Within PET-MAD-S 1.6 (machine-learned potential), RuPdZnPb (space group P4mm) is found to have a lowest optical phonon at the zone centre (negative if imaginary) of 80.12 cm⁻¹.
BaSrHfPbO₆ (space group P4₂/mmc, #131) was studied in PBEsol (remark: without LO-TO splitting), where its top optical phonon equals 779 cm⁻¹.
Within PBEsol, cobalt zinc telluride (CoZnTe₂) (space group R3m, #160) (+1.5% [11̄00] uniaxial strain) is found to have a lattice constant a of 4.176 Å, a lattice constant c of 20.20 Å, a density of 6.266 g/cm³, a mean distance to the nearest neighbour of 2.505 Å, a shortest distance from Te to its first shell of neighbours of 2.475 Å and a longest distance from Te to its first shell of neighbours of 2.632 Å.
Within CHGNet 0.3.0 (machine-learned potential), magnesium zinc telluride (MgZnTe₂) (space group P3m1, #156) (+3% (112̄0) biaxial strain) is found to have a volume of 32.4 Å³ per atom.
scandium indium nitride (ScInN₂) (space group C2/m, #12) (+0.8% (001) biaxial strain) was studied in PBE, where its longest distance from Sc to its first shell of neighbours equals 2.319 Å and its strain normal to the (001) plane equals -0.628 %.
Ru2Rh (space group Cmcm) was studied in PET-OMAD-S (machine-learned potential), where its volume equals 13.3 Å³ per atom.
Within PBEsol, titanium niobium tantalum carbide (Ti₂NbTa₂C₅) (space group Imm2, #44) (remark: doubtful: it includes the strain energy of another functional's geometry) is found to have an energy of formation of -0.80 eV per atom.
GeO (space group Cmc2₁, #36) (under an applied pressure of 2 GPa) was studied in LDA, where its hole mass (harmonic mean over directions) equals 1.024 m_e.
Within rev-vdW-DF2, lead cadmium telluride (PbCdTe₂) (space group Cm, #8) is found to have a hole mass (harmonic mean over directions) of 0.227 m_e.
SnSiO4 (space group Cmmm) (-4.5% biaxial strain in the (100) plane) was studied in HSE06@PBE, where its calculated band gap equals 4.79 eV.
Within PBEsol, tin silicide (SnSi₃) (space group P3m1, #156) (under +3% shear between [112̄0] and [0001]) is found to have a density of states within about 0.4 eV of the Fermi level of 0.179 states/eV per atom, an energy relative to the unstrained cell of 2.180 meV/atom and a shear stress of 1.000 GPa.
SiIn (space group Fm3̄m, #225) was studied in PBE, where its density equals 5.291 g/cm³, its mean distance to the nearest neighbour equals 2.820 Å, its lattice constant a equals 5.640 Å and its shortest distance from In to another atom equals 2.820 Å.
Within PBE+D3(BJ), VSSe (space group P3m1, #156) (in the unit cell of SnSSe) is found to have a mean distance to the nearest neighbour of 2.506 Å and a mean distance from the V site to its 6 nearest neighbours of 2.520 Å.
SnO2 (space group P42/nmc) (at 2 GPa) was studied in rigid-ion Morse (force field), where its volume equals 11.6 Å³ per atom. As measured, SnO2 (P42/mnm) at ambient pressure has a volume of 11.91 Å³/atom (diffraction).
Within PBEsol, AuCu3-type ScIn3 (space group Pm-3m) is found to have a density of states within about 0.2 eV of the Fermi level of 0.515 states/eV per atom.
Within PBE0, manganese zinc selenide (MnZnSe₂) (space group P3m1, #156) (-2.4% (112̄0) biaxial strain) is found to have a largest spin moment on one atom of 4.482 μB.
Within WC, chromium nitride (CrN) (space group P6̄m2, #187) (in the unit cell of WN) is found to have a density of states within about 0.2 eV of the Fermi level of 1.012 states/eV per atom, a mean Fermi velocity of 2.268 10⁵ m/s, a spin polarisation near the Fermi level of 38.85 % and a largest spin moment on one atom of 0.759 μB. Experiment gives unstrained CrN (orthorhombic, Pnma) an ordered moment of 2.4 μB (for Cr).
calcium strontium titanium oxide (CaSrTi₂O₆) (space group Pmm2, #25) (+2.25% [100] uniaxial strain) was studied in PBE, where its longest distance from Ca to its first shell of neighbours equals 2.454 Å and its mean transverse strain equals -0.909 %.
In4S3Te3 (space group C2/m) (-2% biaxial strain in the (100) plane) was studied in rVV10, where its volume equals 28.2 Å³ per atom.
AlB₄N₄P (space group R3m, #160) was studied in PBE, where its volume equals 8.0 Å³ per atom.
Within PBEsol, Fe2BiAsO6 (space group R3) (spins ferromagnetic) is found to have an energy of formation of -1.21 eV per atom.
Within LDA, Zn3InScO6 (space group R3m) is found to have a volume of 12.1 Å³ per atom.
Within LDA+U, strontium zirconium titanium oxide (Sr₂ZrTiO₆) (space group P4mm, #99) (remark: doubtful: it includes the strain energy of another functional's geometry) is found to have an energy relative to the P4/mmm structure of 5.63 meV/atom.
LiAsF₆ (space group R3̄, #148) (under +3.38% shear between [112̄0] and [11̄00]) was studied in HSE06, where its calculated band gap equals 7.55 eV.